Within r2SCAN+rVV10, TlAsO2 (Cc) is found to have a bulk modulus B of 25 GPa.

Within Boltzmann equation in the hybrid HSE06, Cu2HgGeTe3S (Cm) (temperature: 300) (remark: k-mesh untested) is found to have an orientationally averaged κ_ph at room temperature from the BTE with HSE06 force constants of 1.49 W/(m K), a LTC in the most thermally resistive direction at room temperature from the phonon Boltzmann equation at the HSE06 level of 1.33 W/(m K) and a HSE06 Boltzmann-transport lattice thermal conductivity anisotropy (highest/lowest direction) at room temperature of 1.18.

NaTl-type LiCd (Fd-3m) (temperature: 600) was studied in PET-MAD, where its CTE anisotropy Δα (max − min over a, b and c) between 300 K and 600 K, from MD using a universal MLIP equals 0.0 ppm/°C.

Within Boltzmann equation in PBEsol, Cd1 Mg2 Se3 (Cc) (temperature: 300) is found to have an isotropic average of κ_ph at room temperature from the Peierls-Boltzmann equation at the PBEsol level of 4.65 W/(m K), a phonon thermal conductivity κ_ph in the direction where it is lowest, from the Boltzmann equation with the PBEsol functional at room temperature of 4.35 W/(m K), a PBEsol-BTE phonon thermal conductivity anisotropy factor (maximum/minimum) at room temperature of 1.15 and an average phonon linewidth-to-frequency ratio at room temperature from the Boltzmann transport equation with PBEsol of 1.20 %.

Within r²SCAN, In4 Ir1 Sr1 (Pmma) is found to have a shear modulus G of 39 GPa and a Young modulus of 97 GPa.

Within r²SCAN, Al1 Cu2 Se3 (Cc) (remark: without scattering by electrons; metallic, and in good metals electrons carry most of the heat; the lattice part leaves out scattering by electrons, so may be too high) is found to have a BTE-calculated LTC along the a axis at room temperature using r2SCAN of 8.12 W/(m K), a lattice thermal conductivity along the b axis at room temperature (BTE, r2SCAN) of 7.62 W/(m K), a lattice contribution to the c-axis thermal conductivity at room temperature from Boltzmann transport theory at the r2SCAN level of 8.67 W/(m K), an average LTC at room temperature excluding isotope scattering, from r2SCAN Boltzmann transport calculations of 8.15 W/(m K) and a lattice thermal conductivity along the most conductive direction at room temperature (BTE, r2SCAN) of 8.74 W/(m K).

Within Boltzmann equation in r2SCAN, with Ta's mass set to 92.9, wolframite-type ScTaO4 (P2/c) (temperature: 300, mass of: Ta, mass: 92.9) is found to have a wave-like tunneling fraction of the lattice thermal conductivity at room temperature from the Boltzmann transport equation in r2SCAN with the mass of one element altered of 5.00 %, a r2SCAN BTE 4ph share of heat-carrying phonon scattering at room temperature with mass substitution on one element of 3.0 %, a mean free path above which phonons carry half of the heat at room temperature (Boltzmann transport equation, r²SCAN, altered mass for one element) of 30.5 nm, a r2SCAN phonon thermal conductivity in the a direction at room temperature from Boltzmann transport theory with one element's mass artificially altered of 10.70 W/(m K), a phonon thermal conductivity along the b axis at room temperature from r²SCAN Boltzmann transport calculations with the mass of one atomic species modified of 7.73 W/(m K) and a c-axis lattice thermal conductivity at room temperature from the Boltzmann transport equation in r2SCAN with the atomic mass of one element altered of 12.82 W/(m K).

A (21-30)-oriented surface of Ge1 Ni2 (P63/mmc) (NSP calculation) was studied in r²SCAN, where its surface formation energy equals 1.57 J/m².

Within r²SCAN, Zn2InCr3S8 (R-3m) is found to have an E_form of -0.99 eV atom⁻¹.

Ba1 Cu2 O2 (I41/amd) was studied in Boltzmann equation in r2SCAN, where its wave-like tunneling fraction of the lattice thermal conductivity at room temperature calculated with r2SCAN equals 10.9 %, its max-to-min anisotropy ratio of the phonon thermal conductivity at room temperature from r²SCAN BTE calculations equals 1.38, its r2SCAN BTE phonon thermal conductivity κ_ph in the direction of poorest heat conduction at room temperature equals 2.30 W/(m K), its r2SCAN average phonon linewidth-to-frequency ratio at room temperature equals 4.1 % and its r2SCAN BTE lattice thermal conductivity at room temperature, averaged over x, y and z equals 2.88 W/(m K).

Within r²SCAN, MnP-type PdGe (Pnma) is found to have a root-mean-square Fermi speed ⟨v_F²⟩^(1/2) of 8.03 10⁵ m/s, an ω_p,a of 5.36 eV, a plasma energy along the b direction of 5.32 eV and an ω_p,c of 4.68 eV.

Within r²SCAN, Bi1 Nd1 Pd1 (F-43m) is found to have a lattice thermal conductivity along the most conductive direction at room temperature (BTE, r2SCAN) of 4.74 W/(m K).

As1 Co1 Na1 (P4/nmm) was studied in LDA, where its theoretical density equals 5.35 g/cm^3, its E_compound − E_competing phases equals 22 meV/atom and its total DOS at the Fermi energy equals 0.72 per eV per atom.

Ga3 K2 (I4/mmm) (wavelength: 589) was studied in HSE06, where its index of refraction at λ = 589 nm (HSE06) equals 4.87 and its birefringence Δn (λ = 589 nm, HSE06 bands) equals 0.894.

Within r²SCAN, a (001)-oriented surface of Ge1 Sc5 Te4 (I4/m) is found to have a surface formation energy of 0.44 J/m².

Within r²SCAN, Ga1 Ni1 Zr1 (P-62m) is found to have an energy width of the hyperbolic regime of 0.36 eV, a C* of 2, a lightness L* of 80, a redness (a*) of 0.00, a CIE 1976 colour parameter b* of 2 and a lowest of the three principal plasma energies of 0.91 eV.

Cd2Zn2TeS3 (C2) was studied in r2SCAN+rVV10, where its bulk modulus B equals 64 GPa.

As1 Sc4 Te3 (P63/mmc) was studied in r2SCAN+rVV10, from the optical spectrum, where its ω_p,intra equals 2.88 eV.

LaGeSbO6 (P312) was studied in DD-RSH-CAM with spin-orbit coupling, where its computed bandgap energy equals 7.09 eV.

Co2 Ni1 V1 (R-3m) was studied in PBEsol (remark: the magnetic order is undecided), where its largest atomic magnetic moment equals 0.39 μ_B, its magnetisation μ_0M equals 0.18 T and its absolute value of the spin polarization at E_F equals 5 %.

Within r²SCAN, trirutile-type Li2MoF6 (P42/mnm) is found to have a theoretical density of 3.74 g/cm^3, an E_compound − E_competing phases of -33 meV/atom and a cohesive energy (E_coh) of 4.51 eV atom⁻¹.

Within HSE06+D3, Cu2CdSnTe4 (I-42m) is found to have an average volume per atom of 28.8 Å^3/atom.

Bi1 La6 Pt4 (Cmcm) was studied in r2SCAN, with independent particles, where its film extinction coefficient at 193 nm equals 1.84, its refractive index n of the film at 193 nm equals 1.07 and its absorber thickness for OD = 3 at λ = 193 nm equals 61 nm.

Within HSE06, beta-InSe (P63/mmc) is found to have a computed minimum direct band gap of 1.07 eV. When it is measured, the band gap is 1.28 eV.

Within r2SCAN0, Ba2LuBiO6 (R-3) is found to have an electronic contribution to the dielectric constant of 3.94, a min. optical phonon freq. (Γ point) of 18 cm-1 and a highest zone-centre vibrational frequency including the LO shift of 744 cm-1.

Within r²SCAN, Ge1 H1 La1 (Cmcm) is found to have a computed bandgap energy of 0.00 eV.

Within Boltzmann equation in r2SCAN+rVV10, Hf1 S1 Se1 (P3m1) is found to have a Wigner coherence term as a fraction of the total lattice thermal conductivity at room temperature (r2SCAN, Boltzmann transport) of 0.00 %, a max-to-min anisotropy ratio of the phonon thermal conductivity at room temperature from r²SCAN BTE calculations of 6.10, a r2SCAN BTE phonon thermal conductivity κ_ph in the direction of poorest heat conduction at room temperature of 2.36 W/(m K), an average frequency-normalised phonon linewidth at room temperature (Boltzmann transport, r2SCAN) of 3.10 % and an average lattice thermal conductivity at room temperature (r2SCAN+rVV10) of 10.4 W/(m K).

La3GaO6 (Cmc21) was studied in r2SCAN, for one domain at 0 K, where its unsigned longitudinal piezoelectric modulus d in the c direction equals 0.9 pC/N.

Within r²SCAN, Ag1 Sn2 Th1 (I4/mmm) is found to have an E_form of -0.43 eV atom⁻¹.

Within HSE06, In2 Te6 Zn3 (R3) is found to have a computed minimum direct band gap of 1.56 eV.

NiAs-type BaO was studied in r²SCAN, where its bulk modulus B equals 75 GPa. In the lab, BaO (Fm-3m) shows a bulk modulus of 74.06 GPa (298 K, isothermal).

Sr2Ag5Al5 (Pmmm) was studied in PBEsol, where its Allen–Dynes logarithmic average frequency equals 15.7 meV, its clean-limit London penetration depth equals 48 nm, its ξ_clean equals 2402 nm and its product λ⟨ω²⟩ of EPC constant and mean square phonon frequency equals 149 meV².